Calculated properties

GdGaCl in P-3m1 / r²SCAN+rVV10 (remark: without scattering by electrons or spins) / lattice thermal conductivity along the a axis at 300 K from the Boltzmann transport equation with r2SCAN: 9.10 W/(m K) / κ<sub>lat</sub>,b (300 K, BTE, r2SCAN): 9.10 W/(m K) / phonon thermal conductivity along the c axis at 300 K from r2SCAN Boltzmann transport calculations: 0.91 W/(m K) / κ<sub>L</sub> (avg., isotopically pure, 300 K, r2SCAN-BTE): 6.49 W/(m K) / κ<sub>L</sub> along the highest-κ direction at 300 K (r2SCAN, BTE): 9.10 W/(m K)
Ca<sub>2</sub>Sn<sub>3</sub>O<sub>8</sub> in C2/m / r²SCANh / magnetic moment: 0.00 μ_B/atom
Li<sub>5</sub>BiO<sub>5</sub> in C2/m / r2SCAN / volumetric mass density: 4.65 g/cc / decomposition energy (negative if stable): 0 meV per atom / E<sub>coh</sub> per atom: 3.99 eV/atom
chalcopyrite ZnSnP<sub>2</sub> / r2SCAN (remark: without LO-TO splitting) / highest-frequency Γ mode without LO–TO splitting: 356 1/cm
V<sub>5</sub>Cr(131) surface in Cmmm / r²SCAN+rVV10 / surface energy per unit area: 2.84 J/m²
PtGa in P213 / r2SCAN / heat of formation: -0.68 eV/atom; vs measured: formation enthalpy = -114.6 kJ/mol (298 K, direct synthesis calorimetry)
B2 CoGa in Pm-3m, (110) surface / r2SCAN / WF: 4.85 eV
YAu<sub>6</sub>Si<sub>2</sub>(001) surface in P4/mmm / r2SCAN / surface energy per unit area: 1.03 J/m²
ThTe<sub>3</sub> in P2<sub>1</sub>/m / Boltzmann equation in r²SCAN+rVV10 (remark: relaxed again to a volume 8% larger than its try's) / proportion of κ<sub>L</sub> due to wave-like phonon tunnelling at 300 K (Boltzmann equation, r2SCAN): 2.43 % / κ<sub>L</sub>,max/κ<sub>L</sub>,min at 300 K (r2SCAN, BTE): 5.41 / vdW-corrected r2SCAN phonon thermal conductivity κ<sub>ph</sub> in the direction of poorest heat conduction at 300 K: 0.523 W/(m K) / mean relative phonon linewidth at 300 K (dispersion-corrected r2SCAN): 1.7 % / orientation-averaged phonon thermal conductivity at 300 K from r²SCAN Boltzmann transport calculations: 1.85 W/(m K)
CaCdSeS in P3m1 / AMSET without the carriers' screening of phonons (r²SCAN's bands fitted to HSE06's, with spin-orbit coupling) / Fröhlich scattering fraction for holes in the impurity-free crystal at 900 K: 85 % / thermoelectric power factor (PF) anisotropy ratio, best/worst axis, with hole doping optimized for the best axis (AMSET, T = 900 K): 3.7 / peak thermoelectric power factor (PF) for holes along the most favorable axis calculated with AMSET at 900 K: 11.4 μW/(cm K²) / hole conductivity σ<sub>p</sub> from AMSET (10¹⁹ holes/cm³, 900 K): 4 S/cm / hole drift mobility μ computed using AMSET at a carrier density of 10¹⁹ cm⁻³ and 900 K: 3 cm²/(V s)
Li<sub>4</sub>Sr<sub>2</sub>MgGe<sub>2</sub>N<sub>6</sub> in C2/m / r2SCAN / mean atomic volume: 12.3 A^3/atom
LuAgTe<sub>2</sub> in P3m1 / r²SCANh, of the electrons alone, at long wavelengths / optical birefringence: 0.066 / real part of the refractive index: 2.814